First-principles data

RbKDy2S4 (C2/m) by DFT-PBE => net magnetic moment 1.25 μB per atom
Sn2SSe3 (P3m1), on the lattice of W2SSe3 by PBE+D3(BJ) => density of states within about 0.2 eV of the Fermi level 0.503 states/eV per atom
ZrTi3Si4 (Pm), +2% biaxial strain in the (100) plane by DFT-PBEsol => volume 15.7 Å³ per atom
V6PN2 (P-31m), +4.5% shear strain between [11-20] and [1-100] by MACE-MPA-0 (machine-learned potential) => energy relative to the unstrained cell 4.204 meV/atom, shear stress 2.545 GPa
B1 lead monosulfide, +1.5% biaxial strain in the (001) plane by optB86b-vdW => lowest optical phonon at the zone centre (negative if imaginary) 35.66 cm⁻¹
half-Heusler lithium zinc nitride, +1.6% biaxial strain in the (110) plane by DFT-PBEsol => energy relative to the unstrained cell 3.784 meV/atom, mean in-plane stress, positive in tension 4.087 GPa
Ag2Nb2O3Se3 (R3), on the lattice of Na2Nb2O3Se3 by DFT-PBE => density of states within about 0.2 eV of the Fermi level 0.581 states/eV per atom
WMoS4 (P-6m2), at 1.5 GPa by DFT (LDA) (remark: without LO-TO splitting) => highest zone-center phonon frequency 476 cm⁻¹
TiSiC2 (P3m1), +1.5% biaxial strain in the (0001) plane by DFT-PBEsol => mean electron effective mass 0.86 electron masses
Ta3Mn2Co5B5 (Pmmn) by DFT-PBE => largest spin moment on one atom 1.710 μB
scandium(III) nitride (ScN) (Fm-3m), on the lattice of InN by DFT-r2SCAN => calculated smallest direct gap 1.471 eV [experimental value: unstrained ScN (rock-salt, Fm-3m): smallest direct gap 2.1 eV]
dicesium sodium yttrium hexachloride (Cs2NaYCl6) (Fm-3m) by GLLB-SC => mean electron effective mass 1.56 electron masses
gallium(III) antimonide (GaSb) (I-4m2), at 1.5 GPa by MACE-MPA-0 (machine-learned potential) => volume 23.2 Å³ per atom
ZrHfGeN (R3m), -3% uniaxial strain along [0001] by DFT-PBEsol => calculated band gap 0.00 eV
IrAl3 (R-3m), -0.8% uniaxial strain along [1-100] by PET-OMAD-S (machine-learned potential) => energy relative to the unstrained cell 0.501 meV/atom, uniaxial stress, positive in tension -1.337 GPa
C5Si7 (P3m1), at 1.5 GPa by GFN1-xTB (tight binding) => density of states within about 0.4 eV of the Fermi level 0.154 states/eV per atom
HfNbSiGe (Pmmm) by DFT-PBE => volume 17.3 Å³ per atom
hafnium(III) nitride (HfN) (P-6m2) by DFT (LDA) => formation energy -1.78 eV per atom [experimental value: HfN (B1, Fm-3m): formation enthalpy -88.2 kcal/mol, or -1.91 eV/atom (298 K)]
Li4Tl3GaSe8 (R3m) by DFT-PBEsol (remark: doubtful: it includes the strain energy of another functional's geometry) => formation energy -0.60 eV per atom
BaCaTi2O6 (Amm2) by SevenNet-l3i5 (machine-learned potential) => formation energy -3.09 eV per atom
Ga6P2NAs3 (P31m) by GFN1-xTB (tight binding) => volume 21.3 Å³ per atom
ScGaO3 (R3c) by DFT-PBEsol (remark: doubtful) => hole mass (harmonic mean over directions) 1.971 m_e
SrMg2N2 (P4mm), -1% uniaxial strain along [100] by DFT-PBEsol => mean electron effective mass 0.23 electron masses
In3GaN3As (P3m1), +4.5% shear strain between [0001] and [11-20] by DFT-r2SCAN (remark: without LO-TO splitting) => highest zone-center phonon frequency 553 cm⁻¹
BaCdOSe (Cmcm) by PET-OMat-S (machine-learned potential) => volume 24.1 Å³ per atom
SiGa (Fm-3m) by DFT-r2SCAN => density of states within about 0.2 eV of the Fermi level 0.398 states/eV per atom, mean Fermi velocity 14.15 10⁵ m/s, energy relative to the I-4m2 structure 19.86 meV/atom
β-elemental tin by DFT-PBEsol => volume 27.4 Å³ per atom [experimental value: volume 27.06 Å³/atom (298 K, diffraction)]
WS2, sheet, -0.75% biaxial strain in its plane by DFT-r2SCAN => electron affinity 3.88 eV
Ge3Si3N8 (R-3m), +2.4% uniaxial strain along [0001], other dimensions held by DFT-PBEsol => energy relative to the unstrained cell 9.788 meV/atom, uniaxial stress, positive in tension 14.42 GPa
Ba3Ti2SnO9 (Cmmm), -0.75% biaxial strain in the (010) plane by SevenNet-0 (machine-learned potential) => energy relative to the unstrained cell 1.553 meV/atom, mean in-plane stress, positive in tension -2.457 GPa
CuAl (Pm-3m) by SevenNet-0 (machine-learned potential) => volume 13.3 Å³ per atom [experimental value: CuAl (C2/m): volume 14.03 Å³/atom (diffraction)]
Si8GeCSn6 (Cm) by PET-OMat-S (machine-learned potential) => volume 24.3 Å³ per atom